Simulation summary

Crystal  Space group  System  Method  Remark  Result  experimental value
TaVSe$_4$  Cmmm, no. 65  +1.5% strain applied along the [001] axis  DFT (PBE)  -  longest V–neighbour distance in the first coordination sphere 2.606 Å; mean transverse normal strain -0.428 %  -
NbTaCN  P31m, no. 157  -  DFT (PBE)  -  DOS within ~0.4 eV of E$_F$ 0.505 states/eV per atom  -
Ba$_5$Si$_3$  I4/mcm, no. 140  -  MACE-MPA-0 (machine-learned potential)  -  isotropic shear modulus μ (Hill approximation) 12.30 GPa; polycrystalline Young's modulus (Hill) 32.10 GPa; elastic tensor component C$_{11}$ 44.92 GPa; elastic tensor component C$_{12}$ 20.14 GPa; elastic tensor component C$_{13}$ 20.74 GPa; elastic tensor component C$_{33}$ 35.16 GPa  -
chromium mononitride (CrN)  I4/mmm, no. 139  ε$_{biax}$ = +1.2% in the (001) plane  DFT-LDA  -  volume 8.3 A^3/atom  unstrained CrN (Fm-3m): volume = 8.92 Å³/atom (diffraction)
ordered Ba$_{0.5}$Ca$_{0.5}$TiO$_3$  P4/mmm, no. 123  constrained to the BaSrTi$_2$O$_6$ lattice  DFT (r2SCAN)  -  average nearest-neighbour interatomic distance 2.121 Å; Ca-site bond length averaged over the 12 nearest neighbours 2.747 Å  -
barium chloride (BaCl$_2$)  Pnma, no. 62  ε$_{biax}$ = -2.25% in the (100) plane  MACE-MPA-0 (machine-learned potential)  -  volume 30.1 A^3/atom  unstrained BaCl2 (Pnma): volume = 29.24 Å³/atom (diffraction)
rock-salt nickel(II) oxide  -  -  WC  -  DOS within ~0.2 eV of E$_F$ 0.649 states/eV per atom; mean Fermi velocity ⟨v$_F$⟩ 3.053 10⁵ m/s; spin polarization P close to the Fermi level 1.69 %; max. atomic spin moment m$_s$ 1.383 Bohr magnetons  ordered moment = 1.9 μB (rhombohedrally distorted rocksalt, antiferromagnetic, for Ni, 7.7 K, neutron powder diffraction)
Al$_2$GaSb$_3$  P3m1, no. 156  pressure: 4 GPa  PET-OMat-S (machine-learned potential)  -  volume 28.1 A^3/atom  -
wüstite (ferrous oxide)  -  under biaxial strain of +1% in the (001) plane, other dimensions fixed  PW91  -  DOS within ~0.2 eV of E$_F$ 0.640 states/eV per atom; mean Fermi velocity ⟨v$_F$⟩ 3.158 10⁵ m/s; spin polarization P close to the Fermi level -99.87 %; max. atomic spin moment m$_s$ 3.646 Bohr magnetons  FeO (Fm-3m): ordered moment = 4.03 μB (for Fe, for the composition Fe₀.₉₉O, at 8 K, by neutron diffraction, on a powder)
PtPdS$_2$  Pmmm, no. 47  Pmmm ordered phase, 33% dissimilar pairs  LAK  doubtful: it includes the strain energy of another functional's geometry  E$_f$ -0.61 eV atom⁻¹  -
GaCe$_3$  Pm$\bar{3}$m, no. 221  pressure: 0.5 GPa  MACE-MPA-0 (machine-learned potential)  without LO-TO splitting  highest optical phonon frequency at Γ 107 cm^-1  -
CuW  R$\bar{3}$m, no. 166  constrained to the TiCu lattice  DFT (PBEsol)  -  average nearest-neighbour interatomic distance 2.654 Å; W-site bond length averaged over the 12 nearest neighbours 2.691 Å  -
fluorite-type cobalt disilicide  Fm$\bar{3}$m, no. 225  pressure: 12 GPa  GFN1-xTB (tight binding)  -  min. optical phonon freq. at Γ (imag. as negative) 368.5 cm^-1  -
ordered Ge$_{0.3}$Si$_{0.7}$  Imm2, no. 44  -  HSE06@PBE  -  calculated minimum direct band gap 1.461 eV  -
SnHfO$_4$  Cmmm, no. 65  -  DFT (PBEsol)  without LO-TO splitting  highest optical phonon frequency at Γ 762 cm^-1  -
Si$_3$H  P$\bar{3}$m1, no. 164  ε$_{biax}$ = +1% in the (0001) plane  rev-vdW-DF2  -  min. optical phonon freq. at Γ (imag. as negative) 76.13 cm^-1  -
yttrium hexaboride (YB$_6$)  Pm$\bar{3}$m, no. 221  -  DFT (PBEsol)  -  Poisson's ratio (Voigt–Reuss–Hill average) 0.304; isotropic aggregate V$_P$ 8.687 km/s; polycrystalline transverse sound velocity 4.607 km/s; Debye temperature from elastic wave velocities 719.5 K  Debye temperature = 706 K (CaB6-type cubic, single crystal, calorimetric, low-temperature specific heat)
Mo$_3$B  Cmcm, no. 63  -  MACE-MPA-0 (machine-learned potential)  -  B$_0$ 285 GPa  -
CrWB2  Amm2  +2.4% biaxial strain in the (100) plane  DFT-LDA  -  lattice parameter a 2.928 Å; lattice constant b 3.102 Å; c 8.306 Å; crystal density 11.34 g/cc; average nearest-neighbour interatomic distance 2.012 Å; minimum first-shell distance around B 1.781 Å  -
Ta2NbCN2  Cm  -  DFT (PBE)  -  volume 11.8 A^3/atom  -
ordered Sc$_{0.75}$Al$_{0.25}$N  C2/m, no. 12  -  DFT (PBE)  doubtful: the gap is so narrow that the bands may be inverted  effective mass of electrons 0.27 m0  -
Al$_2$NiCo  P4/mmm, no. 123  constrained to the CoPtAl$_2$ lattice  optB86b-vdW  -  total magnetic moment per atom 0.16 μB per atom  -
fluorite-type In$_2$Au  -  -  DFT (PBEsol)  -  min. optical phonon freq. at Γ (imag. as negative) 120.2 cm^-1  -
CuPt-ordered Ga$_{0.5}$Al$_{0.5}$As  R3m, no. 160  -  MACE-MPA-0 (machine-learned potential)  -  E$_f$ -0.42 eV atom⁻¹  -
MgSO  R3m, no. 160  -  vdW-DF  -  volume 15.7 A^3/atom  -
Nb$_2$HfO$_6$  C222, no. 21  -  DFT (r2SCAN)  -  DOS within ~0.2 eV of E$_F$ 0.590 states/eV per atom  -
tetragonal PTO  -  -1.5% strain applied along the [001] axis  DFT (PBE)  -  static dielectric constant 35.0  unstrained PbTiO3 (P4mm): static permittivity = 200 (ceramic, approximate)
cubic perovskite barium plumbate  -  -  DFT (PBEsol)  -  crystal density 8.316 g/cc; average nearest-neighbour interatomic distance 2.317 Å; lattice parameter a 4.280 Å; minimum distance from Pb to any other atom 2.140 Å  density = 8.3 g/cm³ (perovskite), a = 4.273 Å (cubic perovskite)
Zn5S4Se  R3m  -  MACE-MPA-0 (machine-learned potential)  -  isotropic shear modulus μ (Hill approximation) 30.15 GPa; polycrystalline Young's modulus (Hill) 78.57 GPa; elastic tensor component C$_{11}$ 109.8 GPa; elastic tensor component C$_{12}$ 51.32 GPa; elastic tensor component C$_{13}$ 36.97 GPa; elastic tensor component C$_{33}$ 127.8 GPa  -
Sb4Se3S3  Pmn21  -2.4% biaxial strain in the (010) plane  DFT-LDA  -  volume 24.3 A^3/atom  -
Rb3Cl2Br  P-6m2  -  PBE+D3  -  ⟨ε$_∞$⟩ 2.353  -
Li2CoTiO4  P1  P1 order  DFT (PBE)  not the ground state; doubtful  total magnetic moment per atom 0.38 μB per atom  -